Simulation summary

Compound; Symmetry; Case; Functional; Remark; Result; experiment
face-centered cubic Nb; -; -; MACE-MPA-0 (machine-learned potential); -; total energy with respect to the body-centered cubic phase 297.7 meV/atom; -
CsH2SbO4; #4; -; MACE-MPA-0 (machine-learned potential); -; average volume per atom 19 Å³/atom; -
Na6SbBi; #187; -; LDA; -; "C33 52.60 GPa; C44 8.75 GPa"; -
Cs2FI; #127; -; GGA-PBEsol; -; hole conductivity effective mass (directional harmonic mean) 0.735 mₑ; -
CuIr2; #139; -; MACE-MPA-0 (machine-learned potential); -; average volume per atom 14 Å³/atom; -
PbTe; #225; under an applied pressure of 4 GPa; WC; -; average volume per atom 31 Å³/atom; PbTe (Fm-3m) at ambient pressure: volume 29.18 Å³/atom (diffraction)
CuMn2BiSe4; Cm; -; mBJ; -; maximum spin magnetic moment on a single atom 4.239 μB; -
Ge4Si3C; #8; under biaxial strain of -3.6% in the (001) plane, other dimensions fixed; r²SCAN; -; "average nearest-neighbour interatomic distance 2.133 Å; shortest Si–neighbor distance in the first coordination shell 1.921 Å; longest Si–neighbour distance in the first coordination sphere 2.356 Å"; -
ordered Ge0.75Si0.25O2; #3; uniaxial [100] strain of +1.5%; GGA-PBE; -; "cell length a 4.374 Å; unit cell dimension b 5.310 Å; lattice parameter c 4.743 Å; ρ 5.638 g/cc; average nearest-neighbour interatomic distance 1.844 Å; shortest Si–neighbor distance in the first coordination shell 1.800 Å"; -
SnK2BrClI4; #107; -; r2SCAN+D3(BJ); -; formation energy from the elements -1.4 eV/atom; -
CoAl; #221; fixed TiCo cell; PW91; -; net magnetic moment μ 0.0 μB per atom; -
Cs2SeBr6; #225; -; HSE06@PBE; -; computed lowest direct bandgap 3.140 eV; -
Pb6OTe5; C2/m; -; HSE06@PBE; -; computed lowest direct bandgap 0.968 eV; -
TaSTe; #187; -; rev-vdW-DF2; -; formation energy from the elements -0.7 eV/atom; -
TaNbW2S8; Pm; -; GGA-PBE; doubtful: it includes the strain energy of another functional's geometry; formation energy from the elements -0.7 eV/atom; -
MnS; #36; -; GGA-PBEsol; -; "ρ 3.740 g/cc; average nearest-neighbour interatomic distance 2.314 Å; cell length a 3.813 Å; unit cell dimension b 6.412 Å; lattice parameter c 6.319 Å; average distance from the S site to its 4 nearest neighbors 2.325 Å"; MnS (α, cubic, Fm-3m): density 4 g/cm³ (298 K)
SnMgN2; #156; fixed MgGeN2 cell; GGA-PBEsol; without LO-TO splitting; top zone-centre optical mode 765 cm^-1; -
La3ScO6; R3; -; GGA-PBEsol; -; "cell length a 5.946 Å; lattice parameter c 16.81 Å; ρ 5.397 g/cc; average nearest-neighbour interatomic distance 2.219 Å; shortest La–neighbor distance in the first coordination shell 2.319 Å; longest La–neighbour distance in the first coordination sphere 2.562 Å"; -
Mg4SiGe; P4/mmm; +3% uniaxial strain along [100]; r2SCAN+D3(BJ); -; average volume per atom 21 Å³/atom; -
ordered Hf0.5Zr0.5Ge0.5Si0.5O4; #82; -1.6% isotropic strain within the (001) plane; HSE06@PBE; -; computed energy band gap 6.3 eV; -
Rb2Pd3Te4; Fddd; -; MACE-MPA-0 (machine-learned potential); without LO-TO splitting; top zone-centre optical mode 188 cm^-1; -
Al2GaLuO6; #146; +2.4% isotropic strain within the (10-10) plane; HSE06@PBE; -; computed energy band gap 5.2 eV; -
GaBP2; #156; under biaxial strain of +1.6% in the (0001) plane, other dimensions fixed; GGA-PBEsol; without LO-TO splitting; top zone-centre optical mode 697 cm^-1; -
HfSTe; #156; uniaxial [11-20] strain of -1%; PBE+D3(BJ); -; "cell length a 3.730 Å; lattice parameter c 6.254 Å; ρ 7.497 g/cc; average nearest-neighbour interatomic distance 2.642 Å; shortest S–neighbor distance in the first coordination shell 2.525 Å; longest S–neighbour distance in the first coordination sphere 2.530 Å"; -